Simulation summary

Nb5Ga3 (I4/mcm), no spin | r²SCAN | formation energy: -0.40 eV per atom; vs lab value: Nb5Ga3 (I4/mcm): formation enthalpy -212 kJ/mol (give or take 0.018, by direct synthesis calorimetry)
EuMo2Ge2N (P4/mmm) | r²SCAN | formation energy: -0.55 eV per atom
Sr2CaP4 (Fdd2), (111) surface | r²SCAN | surface energy: 0.63 J/m²
CsNdCdTe3 (Cmcm), (0 4 1) facet | r²SCAN+rVV10 | surface energy: 0.38 J/m²
B1 calcia | HSE06 | formation energy: -3.00 eV per atom; vs lab value: formation enthalpy -635 kJ/mol, or -3.29 eV/atom (298 K, Kubaschewski thermochemical tables)
lithium hydroxide (P4/nmm), (0 0 1) facet | r²SCAN+rVV10 | surface energy: 0.17 J/m²
Mg2TeSe (P-4m2) | GW (G0W0@HSE06) | calculated band gap: 3.83 eV
magnesium gallium selenide (I-4) | r²SCAN+rVV10 | magnetic moment: 0.00 μB per atom
GaAl7N8 (Cm) | HSE06 | calculated band gap: 5.23 eV
Cu7Mn11O24 (P1) | r²SCAN+U | largest atomic moment: 3.41 μB | magnetisation: 0.96 T | size of the spin polarisation at Fermi level: 100 % | lead of parallel spins over the best other order: -8 meV per magnetic atom
SrCu2O2 (I4_1/amd) | r²SCANh | calculated band gap: 2.91 eV; vs lab value: band gap 3.3 eV (298 K)
YTi4N6 (Cmcm) | r²SCAN | density: 5.24 g/cm³ | energy above competing phases: -27 meV/atom | cohesive energy: 6.52 eV/atom | states at Fermi level: 0.16 per eV per atom
W2Co21B6 (Fm-3m), (111) surface | r²SCAN | surface energy: 2.74 J/m²
Hg3Se2Cl2 (I213) | r²SCAN+rVV10 | formation energy: -0.59 eV per atom
Li2BaP2 (I4/mmm) | r²SCAN+rVV10 | formation energy: -1.01 eV per atom
rock-salt LiCl (Fm-3m) | G0W0@r²SCAN | calculated least direct gap by G0W0 with spin-orbit coupling: 9.55 eV | calculated excess of the least direct gap over the band gap by G0W0 with spin-orbit coupling: 0.00 eV